First-principles data

GGA-PBEsol gives B2 cobalt monosilicide a lattice constant a of 2.753 Å, a density of 6.926 g/cm³, a mean distance to the nearest neighbour of 2.384 Å, a shortest distance from Co to its first shell of neighbours of 2.384 Å and a longest distance from Co to its first shell of neighbours of 2.384 Å. In the lab, CoSi (P213) shows a density of 6.58 g/cm³. r²SCAN predicts that VSe (P63/mmc) (+2.4% uniaxial strain along [1-100]) (remark: not the ground state) has a lattice constant a of 3.850 Å, a lattice constant c of 6.162 Å, a density of 5.541 g/cm³, a mean distance to the nearest neighbour of 2.683 Å, a shortest distance from Se to its first shell of neighbours of 2.683 Å and a longest distance from Se to its first shell of neighbours of 2.707 Å. Experimentally, unstrained VSe (P63/mmc) has a = 3.66, c = 5.988 Å (powder).